SevenNet-0+D3(BJ) (machine-learned potential) gives Mg4CdZnO6 (C2/m) a G_Hill of 72.66 GPa, a Hill-averaged Young's modulus of 187.8 GPa, a Poisson's ratio (Hill) of 0.292, a longitudinal sound velocity v_l (polycrystalline) of 6.991 km s⁻¹, a speed of sound (shear waves, polycrystal) of 3.788 km s⁻¹ and a Debye temperature from elastic wave velocities of 581.4 K.
GGA-PBEsol predicts that LaAgZnAl2 (I-4m2) has a basal-plane ρλ of 15.13 10⁻¹⁶ Ω m², a c-axis resistivity scaling figure of merit (ρ_0λ) of 11.52 10⁻¹⁶ Ω m², a Poisson's ratio (Hill) of 0.294, a longitudinal sound velocity v_l (polycrystalline) of 4.726 km s⁻¹, a speed of sound (shear waves, polycrystal) of 2.555 km s⁻¹ and a Debye temperature from elastic wave velocities of 311.3 K.
HSE gives TaWMo2P4 (Pmm2) a density of states N(E) averaged over approximately E_F ± 0.2 eV of 0.347 states/eV per atom.
r²SCAN gives TiGeSi (P4/mmm) a ΔE_f of -0.2 eV/atom.
r²SCAN predicts that Au2CrO2 (P-3m1) (ε_biax = +1% in the (0001) plane, all other strains zero) (remark: doubtful: the k-mesh, or the interpolation on it, may be too coarse) has a magnetization M of 0.5 μB per atom.
HSE predicts that Rb2AuF (R-3m) has a volume of 32 Å^3/atom.
MS-PBEl gives ordered Sc0.5In0.5N (P4/nmm) a volume of 12 Å^3/atom.
r2SCAN+rVV10 predicts that Ga3VO7 (R3m) (+2% biaxial strain in the (11-20) plane) has an elastic strain energy of 6.919 meV/atom and a mean in-plane stress σ_∥ (positive = tensile) of 4.734 GPa.
TM predicts that GeS2 (Pnnm) has a volume of 21 Å^3/atom. In the lab, GeS2 (I-42d) shows a volume of 22.88 Å³/atom (diffraction).
HSE gives LiCo2IO6 (R3) a lowest q = 0 optical phonon frequency ν_opt (minus sign if imaginary) of 191.4 cm⁻¹.
optB88-vdW gives In8NP7 (P-4m2) a calculated band gap of 0.0 eV.
HSE predicts that Ba2TaSnO6 (P4/mmm) (at p = 8 GPa) has a density of states N(E) averaged over approximately E_F ± 0.2 eV of 0.134 states/eV per atom.
r2SCAN+D3(BJ) predicts that Li2ZnBr2Cl2 (Cmm2) has a calculated band gap of 4.6 eV.
N12 gives BeCd3Se4 (I-42m) a ΔE_f of -0.5 eV/atom.
PET-OMAD-S (machine-learned potential) predicts that YCdCu (I4mm) has a volume of 20 Å^3/atom.
r²SCAN gives MgHg2S3 (P3m1) a ΔE_f of -0.7 eV/atom.
PET-OMat-S+D3(BJ) (machine-learned potential) predicts that Ga5P2As2Sb (R3m) (at p = 6 GPa) (remark: without LO-TO splitting) has a maximum zone-center phonon frequency (no LO-TO splitting) of 391 cm⁻¹.
rVV10 predicts that Sb2S3 (R-3m) has a volume of 25 Å^3/atom. When Sb2S3 (Pnma) is measured, the volume is 24.36 Å³/atom (diffraction).
rVV10 predicts that Te4AsP3I4 (P3m1) (remark: doubtful) has a conduction-band effective mass of 0.21 m_e.
HSE predicts that ZrMoN (P4/nmm) has a compression modulus of 269 GPa.
HSE06+BSE predicts that MgSO4 (I-4) has a binding energy of the first direct exciton of 2.021 eV and a refractive index n at 589 nm with electron-hole interaction of 1.495. Measurements on MgSO4 (orthorhombic, Cmcm) find a refractive index of 1.56 (at 589 nm, single value).
r²SCAN predicts that Hf6NiGe2 (P-62m) (-1% uniaxial strain along [0001]) (remark: without LO-TO splitting) has a maximum zone-center phonon frequency (no LO-TO splitting) of 229 cm⁻¹.
PBEsol+SOC predicts that Pt2CdCu (P4/mmm) has a ΔE_f of -0.2 eV/atom.
GGA-PBEsol predicts that MgCd2SSe2 (Cmc21) has a conduction-band effective mass of 0.14 m_e.
HSE predicts that Be2Cd2SeTe3 (Fmm2) has a calculated minimum vertical band gap of 2.210 eV.
r²SCAN gives purple plague (AuAl2) (+2.4% (001) biaxial strain) a density of 7.529 g/cm3, a mean nearest-neighbour (NN) spacing of 2.621 angstrom, a d_min(Al–first shell) of 2.621 angstrom, a distance from Al to its farthest first-shell neighbor of 2.621 angstrom and a strain perpendicular to the (001) plane of -2.764 %. When unstrained AuAl2 (fcc, Fm-3m) is measured, the density is 7.71 g/cm³ (X-ray density from lattice constant).
MS-B86bl gives RhGa2 (I4/mcm) (remark: doubtful) a density of states N(E) averaged over approximately E_F ± 0.2 eV of 0.494 states/eV per atom.
LDA predicts that MgZr2O5 (Cmcm) has a calculated band gap of 4.3 eV.
HSE06+D3(BJ) gives Mg2Ga2Se3Te2 (P-3m1) a calculated band gap of 1.8 eV.
r²SCAN gives AgBC4P4 (P-43m) a low-frequency dielectric constant of 4.
SevenNet-l3i5 (machine-learned potential) predicts that InSnSb (P3m1) has a lowest q = 0 optical phonon frequency ν_opt (minus sign if imaginary) of 61.32 cm⁻¹.
LMBJ predicts that CsLaTi2O6 (C2/m) (remark: doubtful) has a m_h* (harmonic average over directions) of 1.566 m_e.